Task: estimate the DFT-HSE06 result for Zr<sub>2</sub>Zn<sub>3</sub>Al<sub>3</sub> [Pmmm, no. 47].
Answer: electronic DOS in a window of about ±0.4 eV centered on the Fermi energy 0.242 states/eV per atom

Q: What does r2SCAN-L give for a Bi-on-Y substitution (12-fold site) in YSi<sub>3</sub> [I4/mmm, no. 139] (1 in 8) (remark: doubtful: it includes the strain energy of another functional's geometry)?
A: The substitutional energy is 4.54 eV.

Q: What does r2SCAN+D3(BJ)+SOC give for Sc<sub>2</sub>InN<sub>3</sub> [Pmmn, no. 59]?
A: The volume is 11.7 A^3/atom.

Q: What does BLYP give for In<sub>2</sub>GaAlS<sub>6</sub> [C2/c, no. 15]?
A: The calculated smallest valence-to-conduction band gap at the same k-point is 1.308 eV.

Task: estimate the DFT-r2SCAN result for a neutral Cu interstitial in BaPtBiO<sub>6</sub> [P312, no. 149] (27-atom cell).
Answer: largest displacement of a host atom 0.473 Å

Task: estimate the PBEsol0 result for a neutral missing I atom (site 3 of 4) in Rb<sub>2</sub>FeI<sub>4</sub> [P2<sub>1</sub>, no. 4] (28-atom cell).
Answer: total spin moment per cell 15 Bohr magnetons and maximum site-projected spin moment 3.568 Bohr magnetons

Task: estimate the DFT-HSE06 result for a thin film exposing the (0001) face of Fe<sub>2</sub>Co<sub>3</sub> (about 10 Å thick ({111} on the underlying cubic axes)) (remark: not the ground state).
Answer: net spin moment 2.24 μB/atom

Q: What does DFT (LDA) give for a Fe-on-Cu substitution (6-fold site) in Co<sub>3</sub>Cu<sub>3</sub>S<sub>8</sub> [R-3m, no. 166] (1 in 6) (remark: doubtful: it includes the strain energy of another functional's geometry)?
A: The substitutional energy is -1.45 eV.

Q: What does DFT-HSE06 give for Ca<sub>3</sub>Ag<sub>2</sub>Ga [P4/mmm, no. 123]?
A: The bulk modulus is 36 GPa.

Q: What does DFT-r2SCAN give for a thin film exposing the (10-11) face of MgSnP (about 8 Å thick (on the ordered crystal's own axes))?
A: The workfunction is 4.24 eV.

Q: What does DFT-PBEsol give for CuFeS<sub>2</sub> [I-42d, no. 122] (remark: not the ground state; doubtful)?
A: The electronic DOS in a window of about ±0.4 eV centered on the Fermi energy is 0.794 states/eV per atom.

Q: What does DFT-r2SCAN give for a thin film exposing the (110) face of Ni<sub>4</sub>Zn (about 12 Å thick ({210} on the underlying cubic axes)) (remark: doubtful)?
A: The workfunction is 4.39 eV.

Q: What does DFT-HSE06 give for a W-on-Pt substitution in CuAu-I-type PtMn (1 in 16)?
A: The total spin moment per cell is 0.001 Bohr magnetons.

Task: estimate the DD-RSH-CAM result for Sc2GaAlN4 [Pm].
Answer: calculated max. energy gap near E<sub>F</sub> 4.387 eV and calculated occupied-unoccupied gap 4.387 eV

Task: estimate the DFT-r2SCAN result for KPdH (100) [Cmcm, no. 63] (8.2 Å film).
Answer: surface energy 0.37 J/m^2

Q: What does DFT-HSE06 give for a free-standing 2D crystal of PtS<sub>2</sub> [Pbca, no. 61] (1 layer)?
A: The ionization potential (IP) is 6.30 eV.

Q: What does DFT-r2SCAN give for a Pd-on-Mn substitution in Heusler Co<sub>2</sub>MnGa (1 in 8)?
A: The electronic DOS in a window of about ±0.4 eV centered on the Fermi energy is 0.823 states/eV per atom, the DOS spin polarization near E<sub>F</sub> is -10.29 % and the maximum site-projected spin moment is 3.056 Bohr magnetons.

Task: estimate the DFT-HSE06 result for LaCu<sub>2</sub>GaSn (100) [P4/nmm, no. 129] (6.6 Å film).
Answer: electronic DOS in a window of about ±0.2 eV centered on the Fermi energy 0.617 states/eV per atom

Q: What does r2SCAN+rVV10+SOC give for a Sn-on-Ga substitution (site 3 of 4) in Ga<sub>2</sub>AlAsSb<sub>2</sub> [Pm, no. 6] (1 in 8) (remark: doubtful: it includes the strain energy of another functional's geometry)?
A: The substitutional energy is 1.11 eV.

Q: What does DFT-PBEsol give for a neutral missing Ge atom in Zr<sub>3</sub>GeN<sub>2</sub> [P6<sub>3</sub>/mmc, no. 194] (36-atom cell, from the pure elements) (remark: doubtful)?
A: The energy of formation is 2.62 eV.

Q: What does HISS give for a Pb-on-Ca substitution (6-fold site) in Ca<sub>3</sub>TeO<sub>6</sub> [P2<sub>1</sub>/c, no. 14] (1 in 12)?
A: The calculated max. energy gap near E<sub>F</sub> is 5.189 eV and the calculated occupied-unoccupied gap is 5.189 eV.

Task: estimate the DFT (LDA) result for a neutral C interstitial in Hf2Ta3NbC6 [P-1] (24-atom cell).
Answer: electronic DOS in a window of about ±0.4 eV centered on the Fermi energy 0.291 states/eV per atom

Q: What does DFT-PBEsol give for Ta2NbRu3 [P4/mmm]?
A: The E<sub>f</sub> is -0.27 eV/atom.

Q: What does rSCAN give for a vanadium-on-Nb substitution (6-fold site) in hexagonal perovskite Ba<sub>5</sub>Nb<sub>4</sub>O<sub>15</sub> (1 in 4)?
A: The calculated max. energy gap near E<sub>F</sub> is 2.242 eV and the calculated occupied-unoccupied gap is 2.242 eV.
Measurements on Ba5Nb4O15 (P-3m1) find an optical gap of 3.91 eV (at an unstated temperature, from the onset of diffuse reflectance, on a powder).

Q: What does PBEsol+DMFT give for a Sc-on-Ni substitution in Ni<sub>2</sub>In<sub>3</sub> [P-3m1, no. 164] (16.7% Sc)?
A: The largest local d moment surviving at long times in the paramagnet is 0.041 Bohr magnetons and the largest instantaneous d-shell magnetic moment is 0.973 Bohr magnetons.

Task: estimate the vdW-DF result for the (0001) surface of Ti2Pd2Sn [R-3m] (4.7 Å film) (remark: doubtful).
Answer: workfunction 3.80 eV

Task: estimate the DFT-PBEsol result for KN<sub>3</sub> [R-3m, no. 166].
Answer: θ<sub>D</sub>^el 197.6 K

Task: estimate the DFT-PBEsol result for rhombohedral La<sub>2</sub>CoMnO<sub>6</sub> (11-20) (5.5 Å film).
Answer: workfunction 4.78 eV

Task: estimate the DFT-r2SCAN result for Mn<sub>2</sub>ZnO<sub>6</sub> [P-31m, no. 162].
Answer: frequency of the lowest Γ-point optical mode (negative values denote imaginary frequencies) 147.7 cm-1

Task: estimate the LDA (VWN) result for Sr<sub>2</sub>CaRuO<sub>6</sub> [Fm-3m, no. 225] (remark: not the ground state).
Answer: net spin moment 0.11 μB/atom

Task: estimate the SOGGA result for Y<sub>7</sub>Ni<sub>2</sub>Se<sub>2</sub> [Imm2, no. 44].
Answer: electronic DOS in a window of about ±0.4 eV centered on the Fermi energy 0.909 states/eV per atom

Q: What does DFT-PBEsol give for HgZnS<sub>2</sub> (010) [Pna2<sub>1</sub>, no. 33] (4.0 Å film)?
A: The CBM depth below vacuum is 3.88 eV.